1. chalcopyrite CuBSe2 in I-42d: r²SCAN V/N 16.9 Å³/atom
2. 2H-silver gallium oxide: GGA-PBEsol V/N 11.9 Å³/atom; vs measured: AgGaO2 (Pna21): volume = 13.59 Å³/atom (293 K, diffraction)
3. AlZnLa in P63mc: PET-OMat-S (machine-learned potential) V/N 24.0 Å³/atom
4. In2B3N3P2 in I-4m2: GGA-PBEsol V/N 12.7 Å³/atom
5. Sn4TiSSe9 in P3m1: rVV10 V/N 26.0 Å³/atom
6. MnFe2 in Fmmm: GGA-PBEsol V/N 10.7 Å³/atom
7. L12 InPt3 in Pm-3m: r²SCAN V/N 16.2 Å³/atom; vs measured: volume = 15.86 Å³/atom (diffraction)
8. TiZrHf2O8 in C2/m, +0.5% (001) biaxial strain: r²SCAN V/N 12.1 Å³/atom
9. SnHf2GeO8 in Cmmm: GGA-PBEsol V/N 11.6 Å³/atom
10. BaS in Pm-3m, at 6 GPa: r²SCAN V/N 25.5 Å³/atom; vs measured: BaS (Fm-3m) at ambient pressure: volume = 32.58 Å³/atom (diffraction)
11. InAl2C in P63/mmc: GGA-PBEsol V/N 14.7 Å³/atom
12. Cr3Pd in Pm-3n: GGA-PBEsol V/N 12.2 Å³/atom